{"compound": "BaRhTeO₆(112̄0) slab", "space_group": "P312", "system": "7.8 Å film", "method": "r2SCAN", "mean distance to the nearest neighbour [Å]": 1.969, "distance between the film's outermost nuclei [Å]": 7.307, "shortest distance between two atoms [Å]": 1.797}
{"compound": "CsBF₄", "space_group": "Pnma", "measured": "a = 9.675, b = 5.885, c = 7.647 Å (diffraction, on the paper's own axes), density = 3.305 g/cm³ (barite type)", "method": "HSE06", "lattice constant a [Å]": 9.779, "lattice constant b [Å]": 5.905, "lattice constant c [Å]": 7.777, "density [g/cm³]": 3.249, "mean distance to the nearest neighbour [Å]": 1.688, "shortest distance between two atoms [Å]": 1.392}
{"compound": "Mg₂Au₄CuSn", "space_group": "R3̄m", "system": "neutral Au vacancy (14-fold site), 32-atom cell, from the pure elements", "method": "r²SCAN+SOC", "defect formation energy [eV]": 0.05}
{"compound": "Pd13Si2", "space_group": "P-1", "method": "vdW-DF2", "remark": "doubtful: it includes the strain energy of another functional's geometry", "energy of formation [eV/atom]": -0.09}
{"compound": "MgAuAg₃(010) slab", "space_group": "Cmcm", "system": "10.4 Å film", "method": "HSE06", "work function [eV]": 4.02}
{"compound": "AgAl5", "space_group": "P4/mmm", "system": "Cd substituting for Al (site 1 of 3), 1 in 20", "method": "r2SCAN", "remark": "doubtful", "substitution energy [eV]": 0.80}
{"compound": "Cu₂ZnO₃(100) slab", "space_group": "Pmmn", "system": "5.9 Å film", "method": "PBEsol", "density of states within about 0.2 eV of the Fermi level [states/eV per atom]": 0.776}
{"compound": "Ru₄FeIr₄", "space_group": "I4/mmm", "method": "r2SCAN", "lattice constant a [Å]": 8.066, "lattice constant c [Å]": 3.792, "density [g/cm³]": 16.54, "mean distance to the nearest neighbour [Å]": 2.647, "shortest distance between two atoms [Å]": 2.613}
{"compound": "CaAu₂GaAl(100) slab", "space_group": "P4/nmm", "system": "8.6 Å film", "method": "r2SCAN", "surface energy [J/m2]": 0.99}
{"compound": "Sr3SbBr3", "space_group": "Pm-3m", "method": "TASK", "calculated widest gap near the Fermi level [eV]": 2.929, "calculated gap between filled and empty levels [eV]": 2.929}
{"compound": "Mg₂SeI₂", "space_group": "P3̄m1", "system": "2D form, 2 layers", "method": "optB86b-vdW", "ionization energy [eV]": 6.24}
{"compound": "KLi₂Sb", "space_group": "Pmmn", "method": "AM05", "shear modulus (Hill average) [GPa]": 11.13, "Young's modulus (Hill average) [GPa]": 27.24, "highest zone-centre vibration of the computed cell [cm⁻¹]": 393.0, "Poisson's ratio (Hill average)": 0.224, "longitudinal speed of sound in a polycrystal [km/s]": 3.448, "transverse speed of sound in a polycrystal [km/s]": 2.056}
{"compound": "Cs3GaAs2", "space_group": "C2/c", "measured": "Cs3GaAs2 (P21/c): volume = 40.30 Å³/atom (diffraction)", "method": "PBEsol", "volume [Å³/atom]": 43.5}
{"compound": "bcc Na(111) slab", "system": "14.5 Å film", "measured": "Na (bcc, Im-3m): mean surface energy = 0.273 J/m² (polycrystal, ultrasonic measurement)", "method": "PBEsol", "surface energy [J/m2]": 0.28}
{"compound": "La₂Cu₃Ga₆(101̄0) slab", "space_group": "P6̄2m", "system": "13.1 Å film", "method": "r2SCAN", "remark": "doubtful: the cells may differ in a second way, such as a distortion that only some of them made, so their differences needn't come from the stated change", "work function [eV]": 3.49}
{"compound": "β-CsBiS₂", "system": "neutral S vacancy (6-fold site), 32-atom cell", "method": "r2SCAN", "mean outward shift of the defect site's first shell of neighbours [Å]": -0.186, "largest shift of a host atom [Å]": 0.544}
{"compound": "La4Ga3Al", "space_group": "Pmm2", "method": "r2SCAN", "volume [Å³/atom]": 28.4}
{"compound": "Ca₃HfZr₂N₆(100) slab", "space_group": "C2/m", "system": "21.1 Å film", "method": "HSE06", "calculated band gap [eV]": 1.44}
{"compound": "Cu₇Al₆(101̄1) slab", "space_group": "R3̄m", "system": "12.4 Å film", "method": "r2SCAN", "mean distance to the nearest neighbour [Å]": 2.478, "distance between the film's outermost nuclei [Å]": 11.67, "shortest distance between two atoms [Å]": 2.363}
{"compound": "Mg₂AgGaS₄(100) slab", "space_group": "I4̄2m", "system": "5.7 Å film", "method": "r2SCAN", "surface energy [J/m2]": 0.89}
{"compound": "Ir₂PdSi₂(100) slab", "space_group": "P4/mbm", "system": "10.5 Å film", "method": "r²SCAN+SOC", "density of states within about 0.2 eV of the Fermi level [states/eV per atom]": 0.439}
{"compound": "RuAl₂", "space_group": "I4/mmm", "system": "Re atom occupying an Al lattice site, 1 in 18", "method": "r2SCAN", "lattice constant a [Å]": 3.056, "lattice constant c [Å]": 8.920, "mean distance from the doped site to its 14 nearest neighbours [Å]": 2.814, "change in volume per atom [%]": 1.202}
{"compound": "La₂GaTe(112̄0) slab", "space_group": "R3̄m", "system": "10.8 Å film", "method": "MACE-MPA-0 (machine-learned potential)", "surface energy [J/m2]": 0.72}
{"compound": "AgAl₃", "space_group": "P4/nmm", "method": "r²SCAN+SOC", "density of states within about 0.2 eV of the Fermi level [states/eV per atom]": 0.333}
{"compound": "MgCu2SbS4", "space_group": "I-42m", "system": "neutral Cu vacancy, 32-atom cell, from the pure elements", "method": "r²SCAN+D3(BJ)+SOC", "remark": "doubtful: it includes the strain energy of another functional's geometry", "defect formation energy [eV]": 0.55}
{"compound": "Na3Ba3As2Bi", "space_group": "P-62m", "system": "(10-10) surface, 7.1 Å film", "method": "HISS+SOC", "electron affinity [eV]": 1.80}
{"compound": "HfTa₅W₆(001) slab", "space_group": "Immm", "system": "6.8 Å film", "method": "r²SCAN+SOC", "remark": "doubtful: it includes the strain energy of another functional's geometry", "surface energy [J/m2]": 3.15}
{"compound": "Mg₂SbAsTe₄Br₂", "space_group": "Cm", "method": "HSEsol", "remark": "doubtful: it includes the strain energy of another functional's geometry", "energy of mixing from MgSbTe2Br and MgAsTe2Br in the C2/m structure [meV/atom]": 2.278}
{"compound": "RbTiSe₂", "system": "(001) surface slab, about 8 Å thick (on the ordered crystal's own axes)", "method": "PBEsol", "electron affinity [eV]": 3.68}
{"compound": "ordered In₀.₇₅Ga₀.₂₅Te(112̄0) slab", "space_group": "R3̄m", "system": "10.7 Å film", "method": "HISS", "density of states within about 0.2 eV of the Fermi level [states/eV per atom]": 0.107}
{"compound": "Ru4IrNiAl4", "space_group": "P4mm", "system": "neutral Ni-on-Ir antisite, 40-atom cell", "method": "TM", "density of states within about 0.4 eV of the Fermi level [states/eV per atom]": 0.819}
{"compound": "Gd₂CCl(112̄0) slab", "space_group": "R3̄m", "system": "7.3 Å film", "method": "HSE06", "calculated band gap [eV]": 0.00}